{"compound": "monoclinic Ca2Ge2Te3Se", "space_group": "Pm", "method": "rev-vdW-DF2", "calculated band gap [eV]": 1.45}
{"compound": "scheelite-type lutetium orthovanadate", "space_group": "I4_1/a", "system": "applied [100]–[001] shear of +4.5%", "experimental value": "unstrained LuVO4 (I41/amd): band gap 3.79 eV (normal-incidence reflectance maximum)", "method": "HSE", "calculated smallest direct gap [eV]": 4.169}
{"compound": "rhombohedral ZnCrF6 (zinc chromium fluoride)", "space_group": "R-3", "method": "PBEsol+U", "largest spin moment on one atom [μB]": 1.991}
{"compound": "monoclinic La3YSe8 (lanthanum yttrium selenide)", "space_group": "Cm", "method": "GGA-PBEsol", "calculated band gap [eV]": 1.01}
{"compound": "tetragonal Ti-Cu-Al compound Ti2CuAl5", "space_group": "P4/mmm", "method": "r²SCAN", "energy of formation [eV/atom]": -0.28}
{"compound": "CaFe2I6", "space_group": "C2/m", "method": "r2SCAN+rVV10", "energy of formation [eV/atom]": -1.07}
{"compound": "Au2AgSi", "space_group": "R-3m", "method": "MACE-MPA-0 (machine-learned potential)", "remark": "doubtful: it relaxed to a cell whose proportions differ from the given one's by over 8%", "lowest optical phonon at the zone centre (negative if imaginary) [cm⁻¹]": 62.41}
{"compound": "tetragonal Ni-Ga-Al compound Ni3Ga2Al", "space_group": "P4/mmm", "method": "DFT-LDA", "density of states within about 0.2 eV of the Fermi level [states/eV per atom]": 0.410}
{"compound": "tetragonal Al2NiIr2FeTi2", "space_group": "P-4m2", "method": "GGA-PBEsol", "volume [Å³/atom]": 13.2}
{"compound": "Sc8CoIr", "space_group": "P-1", "method": "r²SCAN", "density of states within about 0.4 eV of the Fermi level [states/eV per atom]": 1.055, "highest zone-centre vibration of the computed cell [cm⁻¹]": 260.1, "energy of mixing from Sc4Co and Sc4Ir in the I4/m structure [meV/atom]": -2.055}
{"compound": "CuAl2-type NiTa2", "space_group": "I4/mcm", "system": "ε_biax = -2% in the (100) plane", "method": "EAM (force field)", "remark": "without LO-TO splitting", "top optical phonon [cm-1]": 320}
{"compound": "tetragonal Nb-V-Zn compound Nb2VZn", "space_group": "P4/mmm", "method": "HSE", "density of states within about 0.2 eV of the Fermi level [states/eV per atom]": 0.684, "mean Fermi velocity [10⁵ m/s]": 3.743}
{"compound": "trigonal Nb3HfSi2C6", "space_group": "P3m1", "method": "WC", "density of states within about 0.4 eV of the Fermi level [states/eV per atom]": 0.397}
{"compound": "tetragonal Ti-W-Al compound Ti2WAl", "space_group": "P4/mmm", "method": "r²SCAN", "density of states within about 0.2 eV of the Fermi level [states/eV per atom]": 0.552, "mean Fermi velocity [10⁵ m/s]": 4.196, "shear modulus (Hill average) [GPa]": 78.74, "Young's modulus (Hill average) [GPa]": 201.7, "elastic constant C11 [GPa]": 247.2, "elastic constant C12 [GPa]": 122.9}
{"compound": "rhombohedral KLaIn2I6 (potassium lanthanum indium iodide)", "space_group": "R3", "method": "PET-OMAD-S+D3(BJ) (machine-learned potential)", "remark": "doubtful: it relaxed to a cell whose proportions differ from the given one's by over 8%", "volume [Å³/atom]": 41.5}
{"compound": "monoclinic Nb-V compound Nb6V", "space_group": "C2/m", "method": "r²SCAN", "lowest optical phonon at the zone centre (negative if imaginary) [cm⁻¹]": 87.16}
{"compound": "orthorhombic Li2ZnSiS4", "space_group": "Pmn2_1", "method": "SevenNet-l3i5 (machine-learned potential)", "bulk modulus [GPa]": 43}
{"compound": "trigonal Li6PN", "space_group": "P-3m1", "system": "superlattice period 2 + 2", "method": "HSE", "density [g/cm³]": 1.554, "mean distance to the nearest neighbour [Å]": 2.189, "lattice constant a [Å]": 3.945, "lattice constant c [Å]": 13.73, "mean distance from P to its 11 nearest neighbours [Å]": 2.497, "mean distance from N to its 11 nearest neighbours [Å]": 2.369}
{"compound": "tetragonal Au2BrI", "space_group": "P-42_1m", "system": "uniaxially strained by +0.5% along [110]", "method": "r2SCAN+D3(BJ)", "lattice constant a [Å]": 4.252, "lattice constant c [Å]": 13.23, "density [g/cm³]": 8.343, "mean distance to the nearest neighbour [Å]": 2.518, "shortest distance from I to its first shell of neighbours [Å]": 2.611, "longest distance from I to its first shell of neighbours [Å]": 2.611}
{"compound": "orthorhombic Li-La-Pd compound Li2LaPd2", "space_group": "Fmmm", "method": "HSE", "volume [Å³/atom]": 19.7}
{"compound": "orthorhombic Zn3TaVO8 (zinc tantalum vanadium oxide)", "space_group": "Cmc2_1", "method": "HSE", "volume [Å³/atom]": 11.8}
{"compound": "tetragonal LiRb5SOTe", "space_group": "P4mm", "method": "r²SCAN", "mean electron mass [m_e]": 0.40}
{"compound": "stannite SnHgCu2Se4", "space_group": "I-42m", "system": "uniaxially strained by +1.5% along [110]", "method": "SevenNet-l3i5+D3(BJ) (machine-learned potential)", "remark": "without LO-TO splitting", "top optical phonon [cm-1]": 222}
{"compound": "monoclinic MnCu2GeSe3Te", "space_group": "Cm", "method": "r²SCAN", "volume [Å³/atom]": 23.6}
{"compound": "orthorhombic V-Au compound V5Au", "space_group": "Cmmm", "method": "PET-MAD-S 1.6 (machine-learned potential)", "shear modulus (Hill average) [GPa]": 63.28, "Young's modulus (Hill average) [GPa]": 169.2, "Poisson's ratio (Hill average)": 0.337, "longitudinal speed of sound in a polycrystal [km/s]": 5.343, "transverse speed of sound in a polycrystal [km/s]": 2.651, "elastic Debye temperature [K]": 368.6}
{"compound": "orthorhombic K-Li-Bi compound KLi2Bi", "space_group": "Pmmn", "method": "HSE", "energy of formation [eV/atom]": -0.58}
{"compound": "tetragonal Ga4NPAs2", "space_group": "I-4", "method": "GGA-PBEsol", "lowest optical phonon at the zone centre (negative if imaginary) [cm⁻¹]": 89.60, "mean lattice thermal conductivity at 300 K [W/(m K)]": 26.11, "lattice thermal conductivity across the c axis at 300 K [W/(m K)]": 26.92, "lattice thermal conductivity along the c axis at 300 K [W/(m K)]": 24.48, "mean lattice thermal conductivity at 300 K with a single isotope of each element [W/(m K)]": 26.75}
{"compound": "triclinic V2Cs2TeSSe4", "space_group": "P1", "method": "N12", "remark": "doubtful: it relaxed to a cell whose proportions differ from the given one's by over 8%", "energy of formation [eV/atom]": -0.75}
{"compound": "monoclinic CaTi2Se5 (calcium titanium selenide)", "space_group": "C2", "method": "r²SCAN", "energy of formation [eV/atom]": -1.33}
{"compound": "tetragonal CaSn2S3 (calcium tin sulfide)", "space_group": "I4/mmm", "method": "HSE", "energy of formation [eV/atom]": -0.98}
{"compound": "tetragonal yttrium fluoroselenide", "space_group": "P4/nmm", "experimental value": "YSeF (Pnma): volume 21.28 Å³/atom (diffraction)", "method": "SevenNet-l3i5 (machine-learned potential)", "volume [Å³/atom]": 18.1}
{"compound": "tetragonal La-Sc-Ga compound LaSc2Ga3", "space_group": "P4/mmm", "system": "ε_biax = +1.6% in the (001) plane", "method": "PET-OMAD-S (machine-learned potential)", "volume [Å³/atom]": 20.5}